Task: estimate the DFT (PBEsol) result for Fe8Co2SnSi in I4/mmm.
Answer: lowest q = 0 optical phonon frequency ν_opt (minus sign if imaginary) 128.0 1/cm

Task: estimate the DFT (PBEsol) result for Mg2HgZn3Te6 in P3m1.
Answer: conduction-band effective mass 0.08 m_0

Task: estimate the r2SCAN+D3(BJ)-ATM result for cubic Ba2GaNbO6 in No. 225 (-3% (111) biaxial strain).
Answer: static dielectric constant κ 24.2

Task: estimate the DD-r2SCANH result for Ag2Ga2SSe3 in C2 (+1.6% biaxial strain in the (001) plane, other dimensions held).
Answer: theoretical E_g 1.70 eV

Task: estimate the rMS-RPBEl result for cubic V3Hg in No. 223 (remark: doubtful).
Answer: cell volume per atom 15.1 Å³/atom

Q: What does DFT (PBEsol) give for triclinic Cu2TlAlSe2S2 in No. 1?
A: The incompressibility is 70 GPa.

Task: estimate the MVS result for monoclinic vanadous chloride in No. 12 (shear strain of +4.5% between the [010] and [001] directions).
Answer: total magnetic moment per atom 0.00 Bohr magnetons per atom

Q: What does MACE-MPA-0+D3(BJ) (machine-learned potential) give for orthorhombic BaO4Br2 in No. 68 (remark: without LO-TO splitting)?
A: The top zone-centre optical mode is 718 1/cm.

Task: estimate the MACE-MPA-0 (machine-learned potential) result for Pt2Mo-type VNi2 ((010) plane strained biaxially by +1.6%, remaining dimensions unchanged) (remark: without LO-TO splitting).
Answer: top zone-centre optical mode 212 1/cm

Task: estimate the DFT (r2SCAN) result for rhombohedral Cs3Ag3As2 in No. 166 (lattice fixed to that of Cs3Ag3P2).
Answer: lowest q = 0 optical phonon frequency ν_opt (minus sign if imaginary) 44.64 1/cm, direction-averaged optical dielectric constant 6.517 and n_∞ (orientational average) 2.553

Task: estimate the DFT (PBEsol) result for tetragonal Mg2Sc2Cu3Zn in No. 115.
Answer: theoretical E_g 0.00 eV

Task: estimate the DFT (LDA) result for trigonal NbWSiC3 in No. 156 (+0.8% (10-10) biaxial strain).
Answer: cell volume per atom 12.3 Å³/atom

Q: What does r2SCAN+rVV10 give for rhombohedral Pb2TeBr2 in No. 166 (remark: without LO-TO splitting)?
A: The top zone-centre optical mode is 133 1/cm.

Task: estimate the rSCAN result for ZnIn2Te2Se2 in C2 (remark: doubtful: it includes the strain energy of another functional's geometry).
Answer: heat of formation -0.61 eV per atom

Q: What does DFT (PBEsol) give for HgP2 in C2/m?
A: The heat of formation is 0.32 eV per atom.

Q: What does DFT (r2SCAN) give for trigonal tribarium diarsenide in No. 164?
A: The theoretical E_g is 0.60 eV.

Task: estimate the PET-OMat-S (machine-learned potential) result for orthorhombic ordered In0.5Al0.5As0.75Sb0.25 in No. 25.
Answer: heat of formation -0.27 eV per atom

Task: estimate the DFT (r2SCAN) result for orthorhombic In2GaBBi2Sb2 in No. 25.
Answer: D_calc 6.629 g/cm³, mean nearest-neighbour (NN) spacing 2.572 Å, cell parameter a 4.404 Å, lattice parameter b 8.674 Å, c-axis lattice parameter 6.372 Å and avg. 1NN shell distance (Bi site) 2.710 Å

Task: estimate the SCAN0 result for rhombohedral LuBiO3 in No. 148 (lattice fixed to that of LaBiO3).
Answer: theoretical E_g 5.05 eV

Q: What does DFT (PBEsol) give for monoclinic Ba2LaNbO6 in No. 12 ([010] axis strained uniaxially by +2%)?
A: The strain energy E_s is 2.637 meV atom⁻¹ and the σ (uniaxial, tension positive) is 2.657 GPa.

Task: estimate the HSE03 result for hexagonal ScPd2Al3 in No. 191.
Answer: D(E) averaged from about 0.2 eV below to about 0.2 eV above E_F 0.393 states/eV per atom

Task: estimate the DFT (PBEsol) result for Ga2AlB2As5 in Cm.
Answer: cell volume per atom 18.7 Å³/atom

Q: What does DFT (r2SCAN) give for tetragonal HfAu in No. 123?
A: The ρ_0λ within the basal plane is 5.948 10⁻¹⁶ Ω m² and the bulk resistivity × MFP, c direction is 8.900 10⁻¹⁶ Ω m².

Q: What does optB86b-vdW give for tetragonal MnAlSi in No. 139 (lattice fixed to that of MnGaSi)?
A: The theoretical E_g is 0.00 eV.

Experiment gives MgTe (β, wurtzite, P63mc) a static permittivity of 6.1.
Q: What does DFT (PBEsol) give for MgTe in R3m?
A: The static dielectric constant κ is 8.0.

Measurements on Rh2Ge (Pnma) find a volume of 13.73 Å³/atom (diffraction).
Q: What does DFT (PBEsol) give for hexagonal Rh2Ge in No. 189?
A: The cell volume per atom is 14.1 Å³/atom.

Q: What does DFT (LDA) give for Sc3SnO in Pm-3m?
A: The heat of formation is -1.79 eV per atom.

Task: estimate the DD-r2SCANH result for rhombohedral ordered AlAs0.4P0.6 in No. 160 ((0001) plane strained biaxially by +1.5%, remaining dimensions unchanged).
Answer: theoretical E_g 2.34 eV

Q: What does SevenNet-l3i5 (machine-learned potential) give for orthorhombic ordered Cd0.6Zn0.4Se0.4S0.4Te0.2 in No. 44?
A: The heat of formation is -0.62 eV per atom.

Q: What does DFT (PBEsol) give for trigonal InAuNiSn in No. 156?
A: The heat of formation is -0.24 eV per atom.

In the lab, unstrained ZrS3 (P21/m) shows a highest zone-centre phonon of 530 cm⁻¹ (298 K, Ag mode, Raman).
Q: What does rVV10 give for ZrS3 in P21/m (+3% uniaxial strain along [010], other dimensions held) (remark: without LO-TO splitting)?
A: The top zone-centre optical mode is 500 1/cm.

Q: What does PET-OMAD-S+D3(BJ) (machine-learned potential) give for In2GaAlSb4 in R3m?
A: The cell volume per atom is 30.5 Å³/atom.